When a sheet of 2H-tungsten(IV) sulfide (P63/mmc, No. 194) (5L) is calculated with rev-vdW-DF2, the nearest-neighbor distance averaged over all atoms is 2.417 Å, the thickness between the outermost atoms is 28.10 Å and the mean interlayer spacing ⟨d⟩ is 6.235 Å.
We ran PBEsol+D3 on monoclinic ordered Ge0.5Si0.5O2 (P21/c, No. 14) and found that its computed electronic band gap is 2.45 eV.
When tetragonal ordered Ba0.25Sr0.75SnO3 (P-42m, No. 111) is calculated with PW91 (remark: doubtful), the reciprocal of the direction-averaged inverse hole effective mass is 2.598 m0.
We ran PET-OMAD-S (machine-learned potential) on TiTa2W3 (P2/m) and found that its shear modulus (VRH average) is 54.47 GPa, its E_Hill is 150.7 GPa, its polycrystalline Poisson's ratio ν (Hill average) is 0.384, its isotropic aggregate V_P is 4.196 km/s, its shear sound speed (polycrystalline) is 1.823 km/s and its Debye temperature (elastic) is 242.1 K.
We ran PET-MAD-S 1.6+D3(BJ) (machine-learned potential) on tetragonal SiV2MoO10 (P-4, No. 81) and found that its lowest zone-center optical phonon frequency (negative if imaginary) is 119.1 cm-1.
We ran r²SCAN on rhombohedral rubidium hexafluoroantimonate (RbSbF6) (R-3, No. 148) and found that its ΔH_f is -2.79 eV atom⁻¹.
We ran MACE-MPA-0 (machine-learned potential) on orthorhombic In2GaPSb2 (010) (Imm2, No. 44) (t_film = 20.0 Å) and found that its surface formation energy is 0.37 J m-2.
We ran PW91 on V_S (q = 0) in a sheet of niobium(IV) sulfide (NbS2) (supercell size: 36 atoms) and found that its DOS within ~0.4 eV of E_F is 0.571 states/eV per atom.
When orthorhombic SnSi2O6 (C222, No. 21) is calculated with PBE, the computed electronic band gap is 3.17 eV.
When rhombohedral ordered ZnSe0.5Te0.5 (11-20) (R3m, No. 160) (t_film = 4.2 Å) is calculated with LDA, the VBM depth below vacuum is 5.62 eV.
When orthorhombic CuCrF4 (100) (Cmmm, No. 65) (t_film = 13.5 Å) is calculated with PBE, the DOS within ~0.2 eV of E_F is 0.426 states/eV per atom and the maximum site-projected spin moment is 2.816 μ_B.
We ran PBEsol on L10 PdAu (P4/mmm) (remark: doubtful) and found that its DOS within ~0.2 eV of E_F is 0.673 states/eV per atom.
When orthorhombic ordered In0.5Ga0.25Al0.25As (Pmm2, No. 25) is calculated with PBE, the volume per atom is 26.5 Å^3/atom.
We ran PBEsol on orthorhombic InGa2N3 (100) (Cmc21, No. 36) (t_film = 5.0 Å) and found that its VBM depth below vacuum is 5.98 eV.
We ran MACE-MPA-0 (machine-learned potential) on Sb_Si in orthorhombic hafnium(IV) silicate (HfSiO4) (Cmmm, No. 65) (1-in-4 replacement) and found that its substitutional energy is 3.62 eV.
We ran PBEsol on a (10-10) film of magnesium monoxide (MgO) (thickness of about 14 Å, with substitution of the outermost Mg by Ni) and found that its nearest-neighbor distance averaged over all atoms is 1.921 Å, its thickness between the outermost atoms is 12.16 Å and its minimum distance d_min from a substitution site to any atom in the rest of the slab is 1.794 Å.
When rhombohedral TiTaCN (11-20) (R3m, No. 160) (t_film = 9.2 Å) is calculated with r²SCAN (remark: doubtful), the DOS within ~0.2 eV of E_F is 0.287 states/eV per atom.
As measured, CdF2 (Fm-3m) has a smallest direct gap of 8.4 eV. We ran WC on fluorite CdF2 (Fm-3m) and found that its computed smallest valence-to-conduction band gap at the same k-point is 3.393 eV.
When trigonal Au2Cu (0001) (P-3m1, No. 164) (t_film = 6.6 Å) is calculated with PBEsol, the nearest-neighbor distance averaged over all atoms is 2.660 Å, the film thickness (nucleus to nucleus) is 4.184 Å and the shortest nearest-neighbor distance is 2.660 Å.
When Bi substituting for Sn in Si2GeSn (P-4m2) (under +0.75% of biaxial strain in the (001) plane, 1 in 8) is calculated with LDA, the computed energy separation between the highest filled and lowest empty states is 0.000 eV.
We ran PBE+D3 on rhombohedral BiSbSeTe2 (R3m, No. 160) (remark: doubtful: it includes the strain energy of another functional's geometry) and found that its ΔH_f is -0.34 eV atom⁻¹.
When the (100) surface of CdBe4Se5 (I-4m2) (7.4 Å film) is calculated with PBEsol, the computed electronic band gap is 1.57 eV.
We ran PBE+D2 on a (110) slab of sinoite (disilicon dinitride oxide) (t_film = 9.4 Å) (remark: doubtful: it includes the strain energy of another functional's geometry) and found that its surface formation energy is 1.96 J m-2.
We ran r2SCAN+D3(BJ)-ATM on V_As (q = 0) (site 2 of 5) in trigonal In6PAs5 (P3m1, No. 156) (36-atom supercell, referenced to the pure elements) (remark: doubtful: it includes the strain energy of another functional's geometry) and found that its formation energy is 3.04 eV.